DFT results

Crystal	Symmetry	System	experiment	Functional	Remark	Result
chalcopyrite AgInTe2	-	-	band gap 0.96 eV	DFT-HSE06	-	computed max. energy gap near EF 0.953 eV; computed HOMO-LUMO energy gap ΔEHL 0.953 eV
Al3As2Sb	Pm	neutral H interstitial defect, 48-atom cell	-	DFT-r2SCAN	-	computed max. energy gap near EF 1.327 eV; computed HOMO-LUMO energy gap ΔEHL 0.000 eV
Sr2OBr2	Ibam	-	-	DFT-HSE06	-	computed max. energy gap near EF 4.836 eV; computed HOMO-LUMO energy gap ΔEHL 4.836 eV
Cd3Zn5Te8	Pmm2	-	-	r2SCAN+D3(BJ)-ATM	-	computed max. energy gap near EF 1.478 eV; computed HOMO-LUMO energy gap ΔEHL 1.478 eV
shcherbinaite (V2O5)	-	vanadium-site Mn, 12.5% Mn	undoped V2O5 (Pmmn): band gap 2.1 eV	DFT-HSE06	doubtful: it relaxed to a cell whose proportions differ from the given one's by over 8%	computed max. energy gap near EF 2.913 eV; computed HOMO-LUMO energy gap ΔEHL 2.913 eV; net spin magnetization integrated over the cell 2 μB; maximum local spin moment 2.093 μB
KCuC2	P4_2/mmc	K-site Na, 1 in 8	-	RS-DDH	-	computed max. energy gap near EF 3.824 eV; computed HOMO-LUMO energy gap ΔEHL 3.824 eV
chalcopyrite AgAlTe2	-	-	band gap 2.2 eV (chalcopyrite)	DFT (LDA)	-	computed max. energy gap near EF 1.057 eV; computed HOMO-LUMO energy gap ΔEHL 1.057 eV
GeS2	P42/nmc	-	GeS2 (phase not stated): band gap 3.4 eV	HSE06+D3(BJ)	-	computed max. energy gap near EF 2.288 eV; computed HOMO-LUMO energy gap ΔEHL 2.288 eV
Zn3S2Se	Pm	neutral Zn vacancy (site 6 of 6), 24-atom cell	-	DFT (LDA)	-	computed max. energy gap near EF 1.627 eV; computed HOMO-LUMO energy gap ΔEHL 0.000 eV
In2AlP3	C222	neutral Al antisite on the In site (site 2 of 3), 48-atom cell	-	DFT-HSE06	-	computed max. energy gap near EF 2.235 eV; computed HOMO-LUMO energy gap ΔEHL 2.235 eV
tetragonal PtS	-	Pt-site Bi, 1 in 16	undoped PtS (tetragonal, B17, P42/mmc): optical gap 0.8 eV (polycrystal)	DFT-HSE06	-	computed max. energy gap near EF 1.216 eV; computed HOMO-LUMO energy gap ΔEHL 0.000 eV
NaAuO2	Cmcm	neutral Au vacancy, 48-atom cell	-	DFT-HSE06	-	computed max. energy gap near EF 1.612 eV; computed HOMO-LUMO energy gap ΔEHL 0.590 eV; net spin magnetization integrated over the cell 3 μB; maximum local spin moment 0.691 μB
Sb2Se2Te	R3m	-	-	evGW0@r2SCAN	-	computed max. energy gap near EF 0.552 eV; computed HOMO-LUMO energy gap ΔEHL 0.552 eV
Li4Sr3Ge2N6	C2/m	P substituting for N (5-fold site), 1 in 18	-	DFT-HSE06	-	computed max. energy gap near EF 3.178 eV; computed HOMO-LUMO energy gap ΔEHL 3.178 eV
In2AlP2As	P3m1	neutral Al antisite on the In site (site 3 of 4), 48-atom cell	-	rMS-RPBEl	-	computed max. energy gap near EF 0.983 eV; computed HOMO-LUMO energy gap ΔEHL 0.983 eV
K4Ta3BiO12	Im-3m	neutral O self-interstitial, 40-atom cell	-	DFT-HSE06	-	computed max. energy gap near EF 2.174 eV; computed HOMO-LUMO energy gap ΔEHL 2.174 eV